Calculated properties

- Sc2OsPt (111) in Fm-3m: r2SCAN+rVV10 electron work function 3.77 eV
- Cd2OS in I-42d: HSE06 hybrid DFT valence band complexity factor Nv*K* from HSE06 1.4, HSE06 hole effective mass along the lightest direction 0.52 m_0, HSE06 hole effective mass along the heaviest direction 1.82 m_0, HSE06 minimum direct VB1–VB2 splitting near the VBM 0.13 eV, assured HSE06 complexity factor for holes 1.4, assured hole density-of-states effective mass (HSE06) 1.26 m_0
- Cs2ZrSe3 in Cmcm: Boltzmann equation in the hybrid HSE06 HSE06 mean relative line width of the phonon modes at 300 K from the Peierls-Boltzmann equation 13.32 %
- NbAu in Cmme: r2SCAN meta-GGA bulk modulus 166 GPa
- Na3LiTh2S6 in C2/m: HSE06 hybrid DFT net magnetic moment μ 0.00 μ_B/atom
- Sr3Ag11 in Immm: DFT (PBEsol) bulk modulus 66 GPa
- Ho2AgO4 in Cmce, (310) surface: r2SCAN meta-GGA E_surf 1.29 J m⁻²
- CsBi5S8 in C2/m: r2SCAN+rVV10 net magnetic moment μ 0.00 μ_B/atom
- Sm2Tc3Si4 in P-1: r2SCAN meta-GGA mean atomic volume 16.6 Å³ per atom
- barium dititanate (201) in C2: r2SCAN meta-GGA E_surf 1.03 J m⁻²
- CuZn3InS5 in C2221, temperature: 300, grain: 20: Boltzmann equation in the hybrid HSE06 average lattice thermal conductivity at 300 K from the Boltzmann transport equation (HSE06) 12.19 W m⁻¹ K⁻¹, smallest principal value of the HSE06 BTE lattice thermal conductivity tensor at 300 K 10.31 W m⁻¹ K⁻¹, highest-to-lowest directional ratio of lattice thermal conductivity κl at 300 K obtained by solving the BTE with HSE06 1.33, HSE06 mean relative line width of the phonon modes at 300 K from the Peierls-Boltzmann equation 1.94 %, average lattice thermal conductivity at 300 K for a grain size of 20 nm (HSE06) 2.08 W m⁻¹ K⁻¹
- AgIn5Te8 in P-42m: r2SCAN meta-GGA formation energy from the elements -0.43 eV per atom [lab value: formation enthalpy = -507 kJ/mol, or -0.375 eV per atom (at 298 K, by electromotive force measurements)]